NaAs [P21/c] | HSE06 with spin-orbit coupling | computed electronic band gap: 1.21 eV
cadmium pyrophosphate (Cd2P2O7) [P-1] | hybrid DFT (HSE06) | computed electronic band gap: 4.70 eV
Ga4SnSb2Te [I-42m] | HSE06+D3 | computed electronic band gap: 1.00 eV
2H-BaNiO3 [P63/mmc] | DD-RSH-CAM with spin-orbit coupling | computed electronic band gap: 4.28 eV
Hf2FeSi2 [C2/m] | DFT (r2SCAN) | computed electronic band gap: 0.00 eV
KBaSb [P-62m] | hybrid DFT (HSE06) | computed electronic band gap: 1.21 eV
Mg3Nb2O8 [C2/m] | DFT (r2SCAN) | computed electronic band gap: 4.82 eV
CdInSbTe [Pmm2] | HSEsol | computed electronic band gap: 0.58 eV
CuGa2AsS2 [I-4m2] | hybrid DFT (HSE06) | computed electronic band gap: 1.14 eV
YAl3N4 [Cm] | G0W0 with spin-orbit coupling | computed electronic band gap: 4.10 eV
BiTiRuO6 [P312] | DFT (r2SCAN) | computed electronic band gap: 0.80 eV
Cu2MgSiS4 [Pmn2_1] | hybrid DFT (HSE06) | computed electronic band gap: 3.09 eV [experimental value: band gap = 3.2 eV (orthorhombic)]
tetragonal lanthanum vanadate | DD-r2SCANH with spin-orbit coupling | computed electronic band gap: 5.67 eV [experimental value: LaVO4 (P21/c): optical gap = 3.4 eV (roughly, from a Tauc plot that assumes an indirect gap, at room temperature, by diffuse reflectance, on a polycrystal)]
NiVF6 [R-3] | hybrid DFT (HSE06) | computed electronic band gap: 3.31 eV
ZnAu2SnSe4 [I-4] | hybrid DFT (HSE06) | computed electronic band gap: 0.00 eV
LaRh6Si4 [P-6m2] | DFT (r2SCAN) | computed electronic band gap: 0.00 eV